Task: estimate the DFT (PBEsol) result for Ga$_{3}$As$_{2}$P [P3m1] (in the unit cell of In$_{3}$As$_{2}$P) (remark: doubtful).
Answer: Hill-averaged shear modulus G$_{H}$ 30.00 GPa, polycrystalline Young's modulus (Hill) 60.37 GPa, elastic tensor component C$_{11}$ 61.49 GPa, elastic tensor component C$_{12}$ 2.40 GPa, elastic tensor component C$_{13}$ -2.66 GPa and elastic tensor component C$_{33}$ 66.29 GPa

Task: estimate the r2SCAN meta-GGA result for hieratite (K$_{2}$SiF$_{6}$).
Answer: volume per atom 14 Å3/atom
As measured, it has a volume of 14.99 Å³/atom (diffraction).

Task: estimate the PET-OMat-S (machine-learned potential) result for CrTiCN [R3m] (+1% biaxial strain in the (0001) plane) (remark: not the ground state).
Answer: ΔE vs. the undeformed cell 2.780 meV per atom and mean biaxial stress (tension positive) 4.789 GPa

Task: estimate the r2SCAN meta-GGA result for HfTiTa2Si8 [Pm] (-1.2% biaxial strain in the (001) plane).
Answer: volume per atom 15 Å3/atom

Task: estimate the rev-vdW-DF2 result for MnBi2Te4 [R-3m] (-3% biaxial strain in the (0001) plane).
Answer: volume per atom 31 Å3/atom
Measurements on unstrained MnBi2Te4 (R-3m) find a volume of 31.69 Å³/atom (diffraction).

Q: What does MACE-MPA-0+D3(BJ) (machine-learned potential) give for baddeleyite-type TiO$_{2}$?
A: The volume per atom is 10 Å3/atom.
Experiment gives it a volume of 8.68 Å³/atom (diffraction).

Task: estimate the DFT (PBEsol) result for CsTlNb₂O₇ [P4/mmm] (on the lattice of CsBiNb2O7) (remark: doubtful).
Answer: N(E) within ~0.4 eV of E$_{F}$ 0.298 states/eV per atom

Task: estimate the PET-OMat-S (machine-learned potential) result for HfTi$_{3}$CrN$_{5}$ [I4mm].
Answer: formation energy from the elements -1.5 eV/atom

Q: What does GFN1-xTB (tight binding) give for WS$_{3}$ [P6/mmm] (under 1 GPa)?
A: The N(E) within ~0.4 eV of E$_{F}$ is 0.300 states/eV per atom.

Q: What does PET-OMat-S (machine-learned potential) give for CePtBi [F-43m]?
A: The formation energy from the elements is -0.9 eV/atom.

Q: What does PET-OMat-S (machine-learned potential) give for bct Sn [I4/mmm] (remark: doubtful: it relaxed to a cell whose proportions differ from the given one's by over 8%)?
A: The bulk modulus B is 49 GPa.
Experiment gives it a bulk modulus of 56.65 GPa (body-centered tetragonal, high-pressure phase, extrapolated to zero pressure, diamond anvil XRD).

Task: estimate the DFT-LDA result for Al$_{2}$GaP$_{2}$As [P3m1].
Answer: calculated minimum direct band gap 1.511 eV